Simulation summary

Ir₃Cu₄Al₃ (100) surface (P2/m), 16.9 Å slab by hybrid DFT (HSE06) -> average DOS within approximately ±0.2 eV of the Fermi level 0.352 states/eV per atom
Ir₂NiCu₂Al₃ (Cmm2), neutral interstitial N atom (Nᵢ), periodic cell with 32 atoms by hybrid DFT (HSE06) -> average DOS within approximately ±0.4 eV of the Fermi level 0.323 states/eV per atom
Ti₂W₇ (P3̄m1), vanadium on the W site (next to 4 Ti and 10 W), 1/28 substitution by r²SCAN+SOC (remark: doubtful: it includes the strain energy of another functional's geometry) -> substitution energy E_sub 0.21 eV
orthorhombic platinum silicide (001) surface (Pnma), 5.9 Å slab by DFT (r2SCAN) -> average DOS within approximately ±0.2 eV of the Fermi level 0.496 states/eV per atom
NiCu₃Al₂ (P3m1), Si on the Al site (Si_Al) (site 3 of 4), doped with 6.25% silicon by r²SCAN+rVV10 -> spin polarisation in the vicinity of the Fermi level -17.56 %, highest spin moment of any atom 0.550 μ_B
Ga4Al4N7P (Cm), neutral Al vacancy (site 2 of 4), 32-atom cell by DFT-PBEsol (remark: doubtful: a label or description may not fit the structure that was computed) -> computed largest energy gap near the Fermi level 0.358 eV, computed HOMO-LUMO gap 0.000 eV
VPt₃Se₈ (P2/m), neutral Pt-on-Se antisite (Pt_Se) (site 1 of 4), 24-atom simulation cell, with respect to the elemental phases by PET-OMat-S (machine-learned potential) (remark: doubtful: it includes the strain energy of another functional's geometry) -> defect formation enthalpy ΔHf 1.38 eV
YPt4GaAl2 (R-3m), Pb substituting for Ga, 1 in 4 by r²SCAN+rVV10 -> average DOS within approximately ±0.4 eV of the Fermi level 0.246 states/eV per atom
Sc₄SbS₄ (C2/m) by DFT (r2SCAN) -> average DOS within approximately ±0.4 eV of the Fermi level 0.329 states/eV per atom
PtPdF₅ (C2/c) by PBEsol+DMFT -> max. long-lived d moment (PM state) 1.655 μ_B, largest instantaneous d-shell magnetic moment 1.761 μ_B
Mg2HfPt3 (P-3m1), (10-10) surface, 7.9 Å film by r²SCAN+D3(BJ)-ATM -> average DOS within approximately ±0.2 eV of the Fermi level 0.417 states/eV per atom
Hf₂Zr₃Rh₃ (100) surface (Immm), 6.8 Å slab by hybrid DFT (HSE06) -> work function 3.63 eV
NbRhNi (010) surface (Amm2), 5.4 Å slab by hybrid DFT (HSE06) (remark: doubtful: it includes the strain energy of another functional's geometry) -> γ_surf 2.72 J m-2
Ta2CoAl3 (R-3m) by HISS+SOC (remark: doubtful: the run may have ended in a false, metastable or unconverged electronic or spin state) -> average DOS within approximately ±0.4 eV of the Fermi level 0.260 states/eV per atom
BaNi₂Si (R3̄m) by DFT-PBEsol -> volume 19.1 Å3/atom
Nb₄MoGe₃ (101) surface (I4/mcm), 9.0 Å slab by DFT-PBEsol -> work function 4.19 eV
LaYP₂ (P4/mmm), Gd on the Y site (Gd_Y), 1/8 substitution by MACE-MPA-0 (machine-learned potential) -> substitution energy E_sub 0.02 eV
BeZn₃S₂Se₂ (R3m) by r²SCAN+D3(BJ)-ATM -> computed smallest direct gap 2.429 eV
Ti₆ZnTe₂ (101̄0) surface (P6̄2m), 6.1 Å slab by DFT-PBEsol -> average DOS within approximately ±0.2 eV of the Fermi level 1.768 states/eV per atom
YMnSiN, film, in (100) orientation,, ~7 Å thick, indexed on the ordered crystal's axes, outermost Mn replaced by Co by HISS -> magnetic moment 0.50 μB/atom
Ca₂Cu₂AsSb (112̄0) surface (P6̄m2), 4.3 Å slab by HSEsol -> computed smallest direct gap 1.590 eV
TaPd₉Zn₂ (P4/mmm), neutral vacancy on the Pd sublattice (V_Pd) (site 4 of 4), periodic cell with 48 atoms by DFT-PBEsol -> average DOS within approximately ±0.4 eV of the Fermi level 0.702 states/eV per atom
InGa₃As₃Sb (P3m1), Al on the Ga site (Al_Ga) (next to 1 As and 3 Sb), 1/12 substitution by DFT (LDA) (remark: doubtful: it includes the strain energy of another functional's geometry) -> substitution energy E_sub -0.12 eV
Ni2AgSn4 (R-3m), (10-11) surface, 10.9 Å film by hybrid DFT (HSE06) (remark: doubtful: it includes the strain energy of another functional's geometry) -> γ_surf 0.84 J m-2
Mn₂CoAl (P4mm) by DFT-PBEsol (remark: doubtful: a reported test of magnetic order or of stability may not show what is said of it) -> magnetic moment 0.53 μB/atom; vs experimental value: Mn2CoAl (F-43m): net moment 0.482 μB/atom (on a polycrystal)
TaSn2 (I4/mcm), (101) surface, 8.6 Å film by DFT (r2SCAN) -> average DOS within approximately ±0.2 eV of the Fermi level 0.451 states/eV per atom
V₂W₄CN₅ (P3m1) by PBEsol+DMFT -> max. long-lived d moment (PM state) 0.078 μ_B, largest instantaneous d-shell magnetic moment 1.716 μ_B
SrAlGeH (P3m1) by DFT-PBEsol -> computed largest energy gap near the Fermi level 0.680 eV, computed HOMO-LUMO gap 0.680 eV
Zn₃SSeTe (Pm) by AM05 -> computed largest energy gap near the Fermi level 0.910 eV, computed HOMO-LUMO gap 0.910 eV
YbAu₃ (001) surface (Pmmn), 15.6 Å slab by MS-PBEl (remark: doubtful) -> average DOS within approximately ±0.2 eV of the Fermi level 0.318 states/eV per atom
Ba₂SrIn₂As₃P (Cm) by hybrid DFT (HSE06) -> computed bandgap 0.79 eV
Cs₂TlCl₅ (I4mm) by DFT (LDA) -> hole effective mass (harmonic mean over directions) 2.410 m_0